DFT results

compound  symmetry  system  method  remark  result  experimental value
monoclinic In2Al2GeTe4  No. 5  -  r2SCAN+rVV10  -  incompressibility 35 GPa  -
tetragonal Nd9Th  No. 83  -  isotropic Eliashberg theory in r2SCAN  -  superconducting T_c within the isotropic approximation to Eliashberg theory 5.8 K  -
tetragonal ZnAl2GeSb4  No. 121  -  r²SCAN  -  E_f -0.15 eV per atom  -
LaCo3O6  C2/m  -  HSE06  -  computed electronic band gap 4.12 eV  -
Mo2O3  R-3c  temperature: 300  r2SCAN+U  without scattering by spins  largest eigenvalue of κ_lat (r2SCAN+U, phonon BTE, T = 300 K) 41.03 W/mK; average lattice thermal conductivity of the isotopically pure crystal at 300 K (BTE, r2SCAN+U) 31.39 W/mK; lattice thermal conductivity along the a axis at 300 K from the Boltzmann transport equation with r2SCAN+U 24.45 W/mK; lattice contribution to the thermal conductivity along b at 300 K (Peierls–Boltzmann equation, r2SCAN with a Hubbard U correction) 24.45 W/mK; lattice thermal conductivity along the c axis at 300 K (BTE, r2SCAN+U) 41.03 W/mK  -
orthorhombic Ba2WO5  No. 62  -  HSE06  -  computed E_g (direct) 4.42 eV; theoretical density 7.28 g/cm³; E_compound − E_competing phases -21 meV per atom  band gap = 3.9 eV (powder, UV-vis diffuse reflectance)
(1 1 0) tetragonal ordered In0.2Al0.8P surface  No. 82  -  r2SCAN+rVV10  -  surface energy σ 1.38 J/m²  -
chalcopyrite-type BeSiP2  -  -  r²SCAN  -  phonon thermal conductivity κ_ph in the direction where it is highest, from the Boltzmann equation with r2SCAN at 300 K 131.02 W/mK  -
orthorhombic BeGa2SnO6  No. 62  -  HSE06  -  cell volume per atom 9.9 Å^3/atom  -
NbRuB2  Pmc21  (010) surface  PBEsol  -  surface energy σ 2.71 J/m²  -
trigonal KGaSnSi4P2  No. 156  -  HSE06  -  computed E_g (direct) 0.66 eV  -
hexagonal BaPtBi  No. 187  -  r2SCAN+rVV10  -  lowest plasma frequency ω_p along any direction 2.33 eV; highest Drude plasma frequency along any direction 4.58 eV; unscreened plasma frequency along a 4.58 eV; ω_p,b 4.58 eV; plasma frequency along the c axis 2.33 eV; RMS Fermi velocity v_F,rms 5.37 10⁵ m/s  -